{"compound": "triclinic ZnSiS3", "space_group": "P-1, #2", "method": "HSE06", "V/N [Å³ per atom]": 23.4}
{"compound": "rhombohedral CsLa3P2Se2", "space_group": "R-3m, #166", "method": "HSE06", "V/N [Å³ per atom]": 31.7}
{"compound": "tetragonal CdSb2O6", "space_group": "P42/mnm, #136", "method": "r²SCAN", "V/N [Å³ per atom]": 12.3}
{"compound": "triclinic Zn12As7Te2", "space_group": "P1, #1", "method": "r²SCAN", "V/N [Å³ per atom]": 22.1}
{"compound": "tetragonal Sr2LaTe3", "space_group": "I4/mmm, #139", "method": "r²SCAN", "V/N [Å³ per atom]": 36.1}
{"compound": "tetragonal Mg14GeTe16", "space_group": "I-42m, #121", "method": "r2SCAN+rVV10", "V/N [Å³ per atom]": 33.7}
{"compound": "LaTaO4", "space_group": "Pbca", "method": "r2SCANh", "V/N [Å³ per atom]": 13.8, "lab value": "volume 13.66 Å³/atom (diffraction)"}
{"compound": "orthorhombic Ti3C", "space_group": "Immm, #71", "method": "r²SCAN", "V/N [Å³ per atom]": 14.6}
{"compound": "tetragonal B2AsP", "space_group": "I-42d, #122", "method": "r²SCAN", "V/N [Å³ per atom]": 12.6}
{"compound": "Ga2SiS2", "space_group": "P-3m1", "method": "r2SCAN+D4", "V/N [Å³ per atom]": 21.5}
{"compound": "orthorhombic Sc3AlC3", "space_group": "Pnma, #62", "method": "r²SCAN", "V/N [Å³ per atom]": 12.8}
{"compound": "CaSiF6", "space_group": "P42/mcm", "method": "r²SCAN", "V/N [Å³ per atom]": 11.3}
{"compound": "rhombohedral Ca4La3CoMn7O24", "space_group": "R3, #146", "method": "HSE06", "V/N [Å³ per atom]": 10.7}
{"compound": "B1 ScN", "method": "r²SCAN", "V/N [Å³ per atom]": 11.4, "lab value": "volume 11.46 Å³/atom (diffraction)"}
{"compound": "Mg3Ta4O12F2", "space_group": "P21/c", "method": "r²SCAN", "V/N [Å³ per atom]": 11.5}
{"compound": "FeSi22O44(AsO4)", "space_group": "P1", "method": "r²SCAN", "V/N [Å³ per atom]": 12.8}
{"compound": "cubic IrSbTe", "space_group": "P213, #198", "method": "r2SCAN+rVV10", "V/N [Å³ per atom]": 22.2}
{"compound": "monoclinic B2O3", "space_group": "C2/c, #15", "method": "r²SCAN", "V/N [Å³ per atom]": 10.0, "lab value": "B2O3 (P3121): volume 9.05 Å³/atom (diffraction)"}
{"compound": "YPd4AgHg", "space_group": "Cmmm", "method": "r²SCAN", "V/N [Å³ per atom]": 17.5}
{"compound": "orthorhombic Zn2InGa2As3Te2", "space_group": "Imm2, #44", "method": "r2SCAN+rVV10", "V/N [Å³ per atom]": 25.8}
{"compound": "Cd3Te2F2", "space_group": "P42/nmc", "method": "r2SCAN+rVV10", "V/N [Å³ per atom]": 24.9}
{"compound": "monoclinic Y2Sc2SnSiO", "space_group": "C2/m, #12", "method": "r²SCAN", "V/N [Å³ per atom]": 20.8}
{"compound": "triclinic V2W3O14", "space_group": "P1, #1", "method": "r2SCAN+D4", "V/N [Å³ per atom]": 13.7}
{"compound": "triclinic NiSnF8", "space_group": "P-1, #2", "method": "r2SCAN+rVV10", "V/N [Å³ per atom]": 12.1}